Computed values

Compound	Symmetry	Case	experiment	Functional	Result
potassium lithium tantalum oxide KLiTa2O6	No. 155	-	-	PBEsol	volume per atom 12.0 Å3/atom
titanium aluminum nitride Ti3AlN	No. 221	+2% uniaxial deformation along [110]	-	PBEsol	uniaxial stress σ (positive in tension) 1.932 GPa
GeBiSbTe4	No. 166	at p = 4 GPa	-	r²SCAN+rVV10	length of lattice vector a 4.200 Å; lattice parameter c 80.09 Å; crystallographic density Dx 7.442 g/cm3; average distance from each atom to its closest neighbor 2.955 Å; distance from tellurium to the closest atom in its first coordination shell 2.917 Å; maximum distance from Te to its first-shell neighbors 3.190 Å
omeiite (OsAs2)	-	biaxial ε∥ = +1.5%, (010) plane	unstrained OsAs2 (Pnnm): volume = 16.82 Å³/atom (diffraction)	MACE-MPA-0 (machine-learned potential)	volume per atom 17.6 Å3/atom
NiCuIn3	P3m1	-1% uniaxial strain along [1-100]	-	PET-OMat-S (machine-learned potential)	volume per atom 18.9 Å3/atom
cobalt sulfide Co3S4	No. 227	biaxial ε∥ = +1.5%, (110) plane	unstrained Co3S4 (linnaeite, spinel type, Fd-3m): density = 4.8772 g/cm³ (298 K, X-ray diffraction)	PBE	crystallographic density Dx 4.980 g/cm3; average distance from each atom to its closest neighbor 2.176 Å; distance from cobalt to the closest atom in its first coordination shell 2.138 Å; maximum distance from Co to its first-shell neighbors 2.274 Å; out-of-plane strain ε⊥ for the (110) orientation -1.425 %
spinel CuRh2S4	Fd-3m	-	band gap = 0 eV (a metal, no gap)	SCAN	computed bandgap energy 0.00 eV
potassium nickel oxide K2NiO2	No. 139	-	-	HSE03	maximum local spin moment 1.404 μ_B
Mg2SiO4	I4/mmm	-	Mg2SiO4 (Pnma): volume = 10.37 Å³/atom (298 K, diffraction)	PBE	volume per atom 9.4 Å3/atom
SiGe	No. 11	biaxial ε∥ = +1.2%, (001) plane	-	CHGNet 0.3.0 (machine-learned potential)	elastic strain energy 0.952 meV per atom; average in-plane normal stress (+ tensile, − compressive) 0.584 GPa
cotunnite HfO2	No. 62	biaxial ε∥ = -1%, (010) plane	unstrained HfO2 (P21/c): volume = 11.53 Å³/atom (diffraction)	PBE	volume per atom 9.9 Å3/atom
Al2PSb	No. 160	-	-	PBEsol	lowest optical-branch frequency at the BZ center (negative for an imaginary mode) 69.19 cm^-1
RuCo2NiSi8	P2/m	-	-	SevenNet-l3i5 (machine-learned potential)	E_f -0.44 eV/atom
B2AlP2As	P3m1	+2.4% uniaxial strain along [0001]	-	GW (G₀W₀@PBE)	computed bandgap energy 1.09 eV
lanthanum bismuth aluminum oxide La2BiAlO6	No. 87	-	-	PBEsol	harmonic mean of the directional hole effective masses 2.785 m_e
antiperovskite Fe3ZnN	-	-	-	PBE	E_f -0.12 eV/atom